1. TbMg2Ni [Cmcm]: r²SCAN ρ$_{calc}$ 5.36 g/cm^3, energy above the convex hull of competing phases 16 meV per atom, DOS(E$_{F}$) 0.59 per eV per atom
2. SrSc$_{39}$O$_{5}$N$_{35}$ [No. 83]: r²SCAN ρ$_{calc}$ 4.37 g/cm^3, energy above the convex hull of competing phases 25 meV per atom, energy of cohesion 6.58 eV per atom, DOS(E$_{F}$) 0.11 per eV per atom
3. (11$\bar{1}$) CsGaS$_{2}$-mC64 surface: r²SCAN surface formation energy 0.35 J/m²
4. Co5Ge2Sb [I4/mcm]: r²SCAN compression modulus 144 GPa
5. BaBe(PO$_{4}$)F [No. 14]: r²SCAN compression modulus 77 GPa
6. zirconium cadmium oxide (Zr$_{2}$CdO) [No. 194], (10$\bar{1}$3) face: r²SCAN electron work function 3.59 eV
7. gold aluminum sulfide (AuAlS$_{2}$) [No. 194]: B3LYP volume per atom 20.4 Å^3/atom
8. MgAlB4 [P6/mmm], (11-24) surface: r2SCAN+rVV10 electron work function 4.08 eV
9. tribasic barium phosphate [No. 166]: DD-r2SCANH with spin-orbit coupling calculated band-gap energy 8.80 eV
10. barium cadmium arsenide (Ba$_{2}$CdAs$_{2}$) [No. 36]: r²SCAN G 22 GPa, Young's modulus E 56 GPa
11. Hf5N4Te3 [P-6m2]: r²SCAN volume per atom 17.5 Å^3/atom
12. InAlSe3 [P61], (11-20) surface, against: water: HSE06, as a correction to r2SCAN+rVV10 (remark: about 0.4 eV less on a face of like energy) HSE06-calculated ionization energy (IE) 6.46 eV, EA (HSE06) 3.81 eV
13. BHS [R3m]: HSE calculated band-gap energy 4.90 eV
14. copper cadmium oxide (Cu$_{2}$CdO$_{4}$) [No. 88], (211) face: r2SCAN+U+rVV10 electron work function 6.24 eV
15. magnesium iron iridium boride (Mg$_{2}$FeIr$_{5}$B$_{2}$) [No. 127], (100) face: r²SCAN surface formation energy 2.38 J/m²
16. TaNiPt intermetallic [No. 59]: r²SCAN formation energy per atom -0.52 eV per atom
17. Cs2Rb2PdTe2Cl2 [Cmcm]: r2SCAN+rVV10 ρ$_{calc}$ 4.70 g/cm^3, energy above the convex hull of competing phases 4 meV per atom, energy of cohesion 3.26 eV per atom
18. NbNi$_{6}$Be intermetallic [No. 221]: r²SCAN ρ$_{calc}$ 8.61 g/cm^3, energy above the convex hull of competing phases 46 meV per atom, energy of cohesion 4.98 eV per atom, DOS(E$_{F}$) 0.33 per eV per atom
19. platinum [No. 229]: r²SCAN weighted surface energy of the Wulff shape 1.55 J/m², flatness of the Wulff polyhedron 1, elongation ratio of the Wulff shape 1, degree of sphericity of the equilibrium crystal habit 0.97, nanoparticle formation energy (size 5 nm) 0.281 eV per atom [lab value: Pt (Fm-3m): mean surface energy 2.28 J/m² (polycrystal)]
20. InSi54As18 [P-3m1]: r²SCAN formation energy per atom -0.02 eV per atom
21. ruthenium iridium silicide (Ru$_{15}$IrSi$_{16}$) [No. 225]: a learned potential, Reuss's bound at 300 K, on a structure that the potential relaxed and DFT didn't Reuss bulk modulus at 300 K from a machine-learning interatomic potential 266.5 GPa
22. Gd2MgHfO6 [P21/m]: r2SCAN, with HSE06's ε∞ frequency of the highest optical mode at the Γ point (LO–TO splitting included) 733 cm⁻¹
23. Tm2V2O7 [P21]: r2SCAN+U G 86 GPa, Young's modulus E 224 GPa
24. yttrium nitride (Y$_{2}$N) [No. 166]: r²SCAN formation energy per atom -1.23 eV per atom
25. ordered Hf$_{0.5}$Zr$_{0.5}$O$_{2}$ [No. 51]: r²SCAN ρ$_{calc}$ 6.51 g/cm^3, energy above the convex hull of competing phases 41 meV per atom, energy of cohesion 7.63 eV per atom
26. Ge$_{2}$ClF$_{3}$ [No. 198]: r²SCAN total magnetic moment per atom 0.00 Bohr magnetons per atom
27. β-trilithium vanadate: DD-RSH-CAM calculated band-gap energy 8.23 eV [lab value: optical gap 3.87 eV (single crystal, UV-visible transmission edge)]
28. MnCoPt$_{2}$ intermetallic [No. 10]: r²SCAN total magnetic moment per atom 0.00 Bohr magnetons per atom
29. TlMgB$_{5}$O$_{10}$ [No. 14]: r²SCAN volume per atom 9.0 Å^3/atom
30. PdHf11O24 [P1], (-221) surface: r²SCAN surface formation energy 1.27 J/m²
31. Ac2TeS2 [P-3m1]: HSE calculated band-gap energy 3.09 eV
32. PdHf$_{8}$Ge$_{4}$Te$_{8}$ [No. 160]: r²SCAN ρ$_{calc}$ 8.51 g/cm^3, energy above the convex hull of competing phases 86 meV per atom, energy of cohesion 5.03 eV per atom, DOS(E$_{F}$) 0.28 per eV per atom